[PBEsol] RbInTe2 in I4/mcm: mean electron mass = 0.28 m_e
[WC] tetragonal perovskite lead titanium oxide: hole mass (harmonic mean over directions) = 0.480 m_e
[SCAN] HfSiC2 in P-4m2 (remark: doubtful: it includes the strain energy of another functional's geometry): energy of formation = -0.08 eV/atom
[vdW-DF-C09] boron subphosphide (B6P) in R-3m, (0001) in-plane biaxial strain of +2.4%, no out-of-plane cell relaxation (remark: doubtful): hole mass (harmonic mean over directions) = 0.721 m_e
[PET-MAD-S 1.6 (machine-learned potential)] Cd2MgS2Se in I-4m2: energy of formation = -1.08 eV/atom
[PBEsol] ordered AlP0.5Sb0.5 in R3m: mean electron mass = 0.16 m_e
[r2SCAN] B2 ruthenium aluminide in Pm-3m, uniaxially strained by +0.8% along [110]: density of states within about 0.2 eV of the Fermi level = 0.750 states/eV per atom, mean Fermi velocity = 5.825 10⁵ m/s, Drude plasma energy (mean over directions) = 8.001 eV, resistivity times mean free path, ρλ (mean over directions) = 5.579 10⁻¹⁶ Ω m², energy relative to the unstrained cell = 0.823 meV/atom, uniaxial stress, positive in tension = 2.471 GPa
[HSE06@PBE] InBN2 in P-4m2, +0.5% biaxial strain in the (110) plane: theoretical band gap = 1.93 eV
[PBEsol] wurtzite magnesium selenide: density = 3.278 g/cm³, mean distance to the nearest neighbour = 2.569 Å, lattice constant a = 4.221 Å, lattice constant c = 6.783 Å, shortest distance from Mg to another atom = 2.569 Å; vs experiment: a = 4.145, c = 6.723 Å (hexagonal); MgSe (rock salt, Fm-3m): density 4.2 g/cm³
[PBEsol] TiNbCN in Pmm2: volume = 10.5 Å³/atom
[PBEsol] KYTe2 in R-3m: energy of formation = -1.39 eV/atom
[non-SCC DFTB (tight binding)] w-boron nitride, under biaxial strain of +1% in the (10-10) plane: energy relative to the unstrained cell = 2.768 meV/atom, mean in-plane stress, positive in tension = 6.785 GPa
[CHGNet 0.3.0+D3(BJ) (machine-learned potential)] wurtzite gallium(III) nitride in P63mc, (0001) in-plane biaxial strain of -2.25%, no out-of-plane cell relaxation: energy relative to the unstrained cell = 14.78 meV/atom, mean in-plane stress, positive in tension = -9.874 GPa
[PET-OMat-S (machine-learned potential)] carbon (C) in Fd-3m, uniaxially strained by -0.8% along [001]: energy relative to the unstrained cell = 1.043 meV/atom, uniaxial stress, positive in tension = -7.536 GPa
[PET-OMat-S (machine-learned potential)] B19 WIr: volume = 15.2 Å³/atom; vs experiment: volume 14.78 Å³/atom (diffraction)
[PBEsol] CaCl2 in Fm-3m: Poisson's ratio (Hill average) = 0.347, longitudinal speed of sound in a polycrystal = 5.037 km/s, transverse speed of sound in a polycrystal = 2.440 km/s, elastic Debye temperature = 282.2 K
[GW (G0W0@PBEsol)] zinc-blende GaP in F-43m, -1.5% biaxial strain in the (001) plane: theoretical smallest direct gap = 2.823 eV; vs experiment: unstrained GaP (F-43m): smallest direct gap 2.78 eV (E0 end point of the alloy series)
[r2SCAN] lutetium dihydride (LuH2) in Fm-3m, at the lattice parameters of ScH2: density of states within about 0.2 eV of the Fermi level = 0.165 states/eV per atom, mean Fermi velocity = 8.036 10⁵ m/s, Drude plasma energy (mean over directions) = 5.635 eV, resistivity times mean free path, ρλ (mean over directions) = 12.68 10⁻¹⁶ Ω m²
[PBEsol] TiAgGa2 in P3m1, at the lattice parameters of TiAgAl2: resistivity times mean free path, ρλ (in the basal plane) = 9.963 10⁻¹⁶ Ω m², resistivity times mean free path, ρλ (along c) = 16.19 10⁻¹⁶ Ω m²
[LDA] NbMo in Pm-3m: bulk modulus = 244 GPa
[r2SCAN] Ga2AlAs3 in I-4m2: hole mass (harmonic mean over directions) = 0.169 m_e
[PBE0] NaHF2 in R-3m, at 6 GPa: theoretical band gap = 10.49 eV
[PBEsol] VCd3 in I4/mmm: lowest optical phonon at the zone centre (negative if imaginary) = 94.44 cm⁻¹
[r2SCAN] ordered Ge0.25Si0.75 in P3m1, (0001) in-plane biaxial strain of +1.6%, no out-of-plane cell relaxation: theoretical band gap = 0.60 eV